Crystal  Case  Functional  Volume [Å3/atom]  measured
CaF2-type cobalt disilicide  under uniaxial strain of +2% in the [111] direction  PET-OMat-S (machine-learned potential)  12.9  unstrained CoSi2 (Fm-3m): volume 12.87 Å³/atom (diffraction)